DFT results

Formula; Space group; Case; Theory; Remark; Result; experimental value
(10-10) rhombohedral BaCu4As2 surface; R-3m, No. 166; 6.0 Å slab; HSE06; doubtful: it includes the strain energy of another functional's geometry; γ_surf 0.91 J/m^2; -
rhombohedral Rb3NbSeTe3; R3m, No. 160; -; HSE06; -; "calculated largest gap near EF 1.930 eV; calculated gap between the highest occupied and lowest unoccupied levels 1.930 eV"; -
(100) tetragonal Y3Fe2B2N3 surface; I4/mmm, No. 139; 5.1 Å slab; vdW-DF2; -; "near-Fermi-level density of states (DOS, window half-width ≈ 0.2 eV) 0.585 states/eV per atom; near-EF spin polarization -6.28 %; maximum site-projected spin moment 1.876 μB"; -
ZnSe; Fm-3m; -; r²SCAN; -; average volume per atom 18.8 Å³/atom; ZnSe (F-43m): volume 22.55 Å³/atom (diffraction)
monoclinic NbMoCr3C2; Cm, No. 8; -; PET-OMat-S (machine-learned potential); -; formation enthalpy -0.14 eV/atom; -
Ni9SiSb2; P4/mmm; neutral Ni-on-Sb antisite, 48-atom cell; r²SCAN; -; "near-Fermi-level density of states (DOS, window half-width ≈ 0.4 eV) 0.748 states/eV per atom; near-EF spin polarization -9.45 %; net spin magnetisation per cell 1.255 μB; maximum site-projected spin moment 0.827 μB"; -
rhombohedral SrAsH; R3m, No. 160; -; r2SCANh; -; "calculated largest gap near EF 1.448 eV; calculated gap between the highest occupied and lowest unoccupied levels 1.448 eV"; -
orthorhombic YRu2GeC; Cmcm, No. 63; -; PBEsol; -; near-Fermi-level density of states (DOS, window half-width ≈ 0.4 eV) 0.604 states/eV per atom; -
tetragonal Ti2Mo2Ru; I4/mmm, No. 139; -; WC; -; calculated Eg 0.00 eV; -
trigonal CsLiTiF6; P312, No. 149; -; PET-MAD-S 1.6 (machine-learned potential); -; bulk modulus B 28 GPa; -
(010) monoclinic ordered Sr0.2Ca0.8O surface; C2/m, No. 12; 5.1 Å slab; rigid-ion Morse (force field); -; γ_surf 1.36 J/m^2; -
monoclinic CdSn2I6; C2/m, No. 12; two-dimensional crystal, layer count 1; HSE12s; -; calculated lowest direct band-gap energy E_dir 2.874 eV; -
orthorhombic ScGe3; Cmcm, No. 63; neutral N interstitial defect (N_i), 32-atom simulation cell; r²SCAN; -; near-Fermi-level density of states (DOS, window half-width ≈ 0.4 eV) 0.300 states/eV per atom; -
hexagonal Ti2Nb2GaC3; P6_3/mmc, No. 194; -; PBEsol; -; "elastic stiffness constant C33 326.8 GPa; elastic stiffness constant C44 148.0 GPa; Poisson's ratio (Voigt–Reuss–Hill average) 0.216"; -
(001) tetragonal CaCoF4 surface; I4_1/a, No. 88; 8.2 Å slab; r²SCAN; -; calculated Eg 2.28 eV; -
In4PAs3; R-3m; (11-20) surface, 7.9 Å film; LDA; -; electron work function 4.94 eV; -
orthorhombic NaCaClBr2; Cmcm, No. 63; Te-for-Br substitution (Te_Br), 1 out of 12; WC; -; "net spin magnetisation per cell 1 μB; maximum site-projected spin moment 0.740 μB"; -
rhombohedral Ni6ZnCdO14; R3, No. 146; -; PBEsol; -; alloy formation enthalpy from the R-3 parent compounds Ni3ZnO7 and Ni3CdO7 13.10 meV/atom; -
monoclinic Mo2V2Se7Te; Cm, No. 8; neutral Se vacancy (Vac_Se) (site 6 of 7), 24-atom host supercell, chemical potentials taken from the elemental phases; rVV10; -; E_form 2.07 eV; -
tetragonal Nb2MoRu; P4/mmm, No. 123; neutral Nb antisite on the Ru site (Nb_Ru), 32-atom simulation cell; SOGGA; -; near-Fermi-level density of states (DOS, window half-width ≈ 0.4 eV) 0.557 states/eV per atom; -
tetragonal CrPt; P4/mmm, No. 123; neutral Cr vacancy (V_Cr), Cr-rich case, periodic cell with 32 atoms; r²SCAN; "not the ground state; doubtful: it includes the strain energy of another functional's geometry"; E_form -7.06 eV; -
Mg3BN3; P63/m; neutral Mg vacancy, 28-atom cell; DD-PBE0; -; "calculated largest gap near EF 3.460 eV; calculated gap between the highest occupied and lowest unoccupied levels 3.460 eV"; -
tetragonal YPdGa2Al4; P4/mmm, No. 123; -; HSE12s; -; near-Fermi-level density of states (DOS, window half-width ≈ 0.4 eV) 0.177 states/eV per atom; -
(101) tetragonal CaLa2Cu2O6 surface; I4/mmm, No. 139; 3.7 Å slab; r²SCAN; -; electron work function 4.92 eV; -